DFT results

At the DFT (r2SCAN) level, tetragonal CuBiOTe (space group P4/nmm, tetragonal) (-0.5% equibiaxial strain in (001)) shows a volume of 19 Å³ per atom.
According to SevenNet-l3i5 (machine-learned potential), tetragonal Na4Mn4PAs3 (space group P4mm, tetragonal) (remark: doubtful: it relaxed to a cell whose proportions differ from the given one's by over 8%) has a formation energy of -0.3 eV per atom.
At the PET-OMAD-S (machine-learned potential) level, orthorhombic ordered Sn0.25Ge0.75Se (space group Cmmm, orthorhombic) shows a volume of 23 Å³ per atom.
At the DFT (PBEsol) level, tetragonal MoTiN2 (space group P4/mmm, tetragonal) (in the ZrTiN2 lattice) shows a mean distance to the nearest neighbour of 2.200 Å and a mean distance from the Mo site to its 6 nearest neighbours of 2.204 Å.
According to DFT (PBEsol), trigonal K2Sb2Al2O7 (space group P-3m1, trigonal) (shear strain of +2.4% between the [1-100] and [0001] directions) (remark: without LO-TO splitting) has a highest zone-center phonon of 987 cm⁻¹.
According to DFT (PBEsol), a 2D slab of In3Al2GaSe6 (biaxial strain ε∥ = +2.25%) has a calculated smallest direct gap of 1.611 eV.
According to DFT (PBEsol), orthorhombic ordered Hf0.25Zr0.75O2 (space group Pmm2, orthorhombic) (ε_[010] = +1%, uniaxial) has a calculated band gap of 4.0 eV.
According to GW (G₀W₀@PBE), cubic LaAlO3 (space group Pm-3m, cubic) (+1.6% equibiaxial strain in (001)) has a calculated smallest direct gap of 4.747 eV. Experiment gives unstrained LaAlO3 (R-3c) a band gap of 5.6 eV (single crystal, optical measurement).
According to DFT (PBE), tetragonal NbO2 (space group I4_1/amd, tetragonal) (-3% equibiaxial strain in (001)) has a density of states within about 0.2 eV of the Fermi level of 0.213 states/eV per atom, an energy relative to the unstrained cell of 51.04 meV/atom and a mean in-plane stress, positive in tension of -24.56 GPa.
At the DFT (PBE) level, tetragonal CaPbHf2O6 (space group P4/mmm, tetragonal) (remark: doubtful) shows an electron effective mass of 0.70 electron masses.
According to DFT (PBE), tetragonal BaCaTi2O6 (space group P4mm, tetragonal) (ε_[110] = +1%, uniaxial) has a lattice constant a of 3.929 Å, a lattice constant c of 8.333 Å, a density of 4.766 g/cm³, a mean distance to the nearest neighbour of 2.044 Å, a shortest distance from Ca to its first shell of neighbours of 2.519 Å and a longest distance from Ca to its first shell of neighbours of 2.805 Å.
According to DFT (r2SCAN), monoclinic Hf2ZrTiSi4 (space group Pm, monoclinic) (ε_biax = +1.6% in the (010) plane, all other strains zero) has a density of states within about 0.2 eV of the Fermi level of 0.251 states/eV per atom, an energy relative to the unstrained cell of 9.333 meV/atom and a mean in-plane stress, positive in tension of 5.475 GPa.
According to B3LYP, rhombohedral In2Al3P4As (space group R3m, rhombohedral) has a calculated smallest direct gap of 2.774 eV.
At the DFT (PBEsol) level, cubic Ba2HfTiO6 (space group Fm-3m, cubic) shows a static dielectric constant of 74. Measurements on BaHf0.5Ti0.5O3 (alloy, cubic perovskite, Pm-3m) find a static permittivity of 90 (film, approximate, annealed at 700 C).
According to rSCAN, cubic VPtSi (space group F-43m, cubic) has a density of states within about 0.2 eV of the Fermi level of 0.669 states/eV per atom, a mean Fermi velocity of 1.802 10⁵ m/s, a spin polarisation near the Fermi level of 100 % and a largest spin moment on one atom of 1.115 μB.
At the DFT (PBE) level, Ga2AlP3 (space group I-4m2) (-2.4% biaxial strain in the (001) plane) (remark: without LO-TO splitting) shows a highest zone-center phonon of 453 cm⁻¹.
According to DFT (PBE), rock-salt ZnO (space group Fm-3m, cubic) has a mean electronic relative permittivity of 5.540. When ZnO (wurtzite, P63mc) is measured, the electronic permittivity is 3.75.
At the PET-MAD-S 1.6 (machine-learned potential) level, Li2Co3TaO8 (space group R-3m) (+1% uniaxial strain along [0001]) shows a volume of 10 Å³ per atom.
According to DFT (LDA), beta-MgH2 (space group Pa-3, cubic) (remark: doubtful: it includes the strain energy of another functional's geometry) has an energy relative to the rutile structure of 17.44 meV/atom.
At the DFT (PBE) level, Al4AsPSb2 (space group Pm) (at 3 GPa) (remark: doubtful) shows a static dielectric constant of 12.
According to DFT (PBEsol), rhombohedral ordered Sc0.75In0.25N (space group R-3m, rhombohedral) (ε_[0001] = -4.5%, uniaxial) has an electron effective mass of 0.43 electron masses.
At the DFT (LDA) level, hexagonal K5SCl3 (space group P-62m, hexagonal) shows an electron effective mass of 0.49 electron masses.
At the DFT (PBE) level, rhombohedral ordered Sn0.1Si0.4Ge0.5 (space group R3m, rhombohedral) (-2% equibiaxial strain in (11-20)) shows a strain normal to the (11-20) plane of 1.164 %.
According to r2SCAN+rVV10, monoclinic ZrPtSe4 (space group C2/m, monoclinic) has a density of 6.950 g/cm³, a mean distance to the nearest neighbour of 2.576 Å, a lattice constant a of 13.51 Å, a lattice constant b of 3.746 Å, a lattice constant c of 6.191 Å and a β of the conventional cell of 113.2 °.
At the DFT (PBEsol) level, Ba2AlNbO6 (space group Fm-3m) shows a bulk modulus of 174 GPa.
According to DFT (PBE), monoclinic PdNiGeSi (space group P2_1/m, monoclinic) (+4.5% equibiaxial strain in (001)) has a volume of 15 Å³ per atom.
At the SevenNet-l3i5 (machine-learned potential) level, trigonal ordered Hg0.5Zn0.5Se (space group P3m1, trigonal) (at p = 1 GPa) shows a lowest optical phonon at the zone centre (negative if imaginary) of 32.39 cm⁻¹.
According to DFT (PBEsol), orthorhombic AgTaS3 (space group Amm2, orthorhombic) has a formation energy of -0.5 eV per atom.
According to DFT (LDA), a 2D slab of SnBiSbTe4 has an ionization energy of 5.2 eV.
According to PBE+D3(BJ), α-As has a density of 5.959 g/cm³, a mean distance to the nearest neighbour of 2.535 Å, a lattice constant a of 3.785 Å, a lattice constant c of 10.10 Å and a shortest distance from As to another atom of 2.535 Å. Experimentally, it has a density of 5.778 g/cm³ (grey α, 298 K) and a = 3.76, c = 10.555 Å (arsenic structure, 299 K, X-ray diffraction).
According to DFT (LDA), RhCo (space group R-3m) (remark: doubtful: it includes the strain energy of another functional's geometry) has a formation energy of 0.1 eV per atom.
At the PET-OMat-S (machine-learned potential) level, tetragonal MnFeAl2 (space group P4/mmm, tetragonal) shows a lowest optical phonon at the zone centre (negative if imaginary) of 68.62 cm⁻¹.